DFT results

* trigonal InAlPAs [P3m1, No. 156], under biaxial strain of -1% in the (0001) plane: PBEsol mean atomic volume 24 Å³ per atom
* tetragonal HZO [P-4m2, No. 115], under biaxial strain of -1.6% in the (001) plane: PBE mean atomic volume 11 Å³ per atom
* cubic Laves phase NaAu<sub>2</sub>, external pressure of 7.5 GPa: PET-MAD-S 1.6 (machine-learned potential) mean atomic volume 19 Å³ per atom [measured: NaAu2 (Fd-3m) at ambient pressure: volume = 20.16 Å³/atom (diffraction)]
* cubic Ga<sub>4</sub>PN<sub>3</sub> [P-43m, No. 215]: GFN1-xTB (tight binding) mean atomic volume 15 Å³ per atom
* fluorite titania: PBE mean atomic volume 9 Å³ per atom [measured: TiO2 (P42/mnm): volume = 10.39 Å³/atom (diffraction)]
* Pb3Ti2SnO9 [P4/mmm]: MACE-MPA-0 (machine-learned potential) mean atomic volume 13 Å³ per atom
* rhombohedral Fe<sub>2</sub>InO<sub>4</sub> [R-3m, No. 166], under biaxial strain of +1.5% in the (0001) plane: PBEsol mean atomic volume 12 Å³ per atom
* tetragonal Sr<sub>2</sub>ZrTiO<sub>6</sub> [I4/m, No. 87]: rigid-ion Morse (force field) mean atomic volume 13 Å³ per atom
* hexagonal lanthana, external pressure of 6 GPa: PET-OMAD-S (machine-learned potential) (remark: doubtful: it relaxed to a cell whose proportions differ from the given one's by over 8%) mean atomic volume 15 Å³ per atom [measured: La2O3 (Ia-3) at ambient pressure: volume = 18.62 Å³/atom (diffraction)]
* orthorhombic Ta<sub>3</sub>CN<sub>2</sub> [Amm2, No. 38], under biaxial strain of -0.5% in the (001) plane: MACE-MPA-0 (machine-learned potential) mean atomic volume 11 Å³ per atom
* orthorhombic Y<sub>2</sub>GaAlN<sub>4</sub> [Pmm2, No. 25]: PET-MAD-S 1.6 (machine-learned potential) mean atomic volume 14 Å³ per atom
* hexagonal gallium(II) sulfide, under biaxial strain of +2% in the (0001) plane: vdW-DF-C09 mean atomic volume 22 Å³ per atom [measured: unstrained GaS (P63/mmc): volume = 21.57 Å³/atom (diffraction)]
* CuC2N2Te2 [C2/m]: PBE+D3(BJ) mean atomic volume 20 Å³ per atom
* rhombohedral NaMo<sub>6</sub>Se<sub>8</sub> [R-3, No. 148], under biaxial strain of +3% in the (10-10) plane: MACE-MPA-0 (machine-learned potential) mean atomic volume 22 Å³ per atom [measured: unstrained NaMo6Se8 (R-3): volume = 20.66 Å³/atom (300 K, diffraction)]
* niggliite (PtSn), -2% uniaxial deformation along [11-20]: PBE mean atomic volume 21 Å³ per atom [measured: unstrained PtSn (P63/mmc): volume = 19.78 Å³/atom (diffraction)]
* orthorhombic Ag<sub>5</sub>CuGaSn [Pmm2, No. 25], external pressure of 2.5 GPa: PBE mean atomic volume 17 Å³ per atom
* cubic SZO [Pm-3m, No. 221], external pressure of 7.5 GPa: LDA mean atomic volume 13 Å³ per atom [measured: SrZrO3 (Pnma) at ambient pressure: volume = 13.79 Å³/atom (diffraction)]
* Pt3Zn3Sn2 [Pmm2], +2% uniaxial strain along [100]: MACE-MPA-0 (machine-learned potential) mean atomic volume 17 Å³ per atom
* trigonal Sn<sub>2</sub>O [P-3m1, No. 164]: MACE-MPA-0 (machine-learned potential) mean atomic volume 20 Å³ per atom
* hexagonal NbReTe<sub>4</sub> [P-6m2, No. 187]: r2SCAN+rVV10 mean atomic volume 27 Å³ per atom
* monoclinic CdZn<sub>3</sub>Se<sub>4</sub> [Cm, No. 8], external pressure of 12 GPa: MACE-MPA-0+D3(BJ) (machine-learned potential) mean atomic volume 21 Å³ per atom
* rhombohedral KMnSe<sub>2</sub> [R3m, No. 160]: PET-OMat-S (machine-learned potential) (remark: not the ground state) mean atomic volume 25 Å³ per atom
* Mg2Zn3STe4 [Cm]: PET-MAD-S 1.6 (machine-learned potential) mean atomic volume 28 Å³ per atom
* Pd [Fm-3m], at 3 GPa: r2SCAN+SOC mean atomic volume 15 Å³ per atom [measured: Pd (Fm-3m) at ambient pressure: volume = 14.75 Å³/atom (diffraction)]
* tetragonal MnCo<sub>4</sub>Ni<sub>3</sub> [P-4m2, No. 115], -2% uniaxial deformation along [001]: MACE-MPA-0 (machine-learned potential) mean atomic volume 11 Å³ per atom
* monoclinic MnFePt<sub>2</sub>Ni<sub>4</sub> [C2/m, No. 12], +2.25% uniaxial deformation along [001]: MACE-MPA-0 (machine-learned potential) mean atomic volume 13 Å³ per atom
* antiperovskite Ca3SnO [Pm-3m]: optB86b-vdW mean atomic volume 22 Å³ per atom [measured: volume = 22.59 Å³/atom (diffraction)]
* tetragonal Ga<sub>6</sub>Sb<sub>5</sub>Bi [P-4m2, No. 115]: r2SCAN mean atomic volume 29 Å³ per atom
* orthorhombic PbSnSSe [Amm2, No. 38], external pressure of 6 GPa: PET-OMat-S (machine-learned potential) mean atomic volume 24 Å³ per atom
* GaAlPSb [R3m]: PBE+D3 mean atomic volume 25 Å³ per atom
* tetragonal TiTaO<sub>4</sub> [P-42<sub>1</sub>m, No. 113], under biaxial strain of -1.5% in the (001) plane: PBEsol mean atomic volume 11 Å³ per atom
* SrCaZr2O6 [P4/mmm]: rigid-ion Morse (force field) mean atomic volume 14 Å³ per atom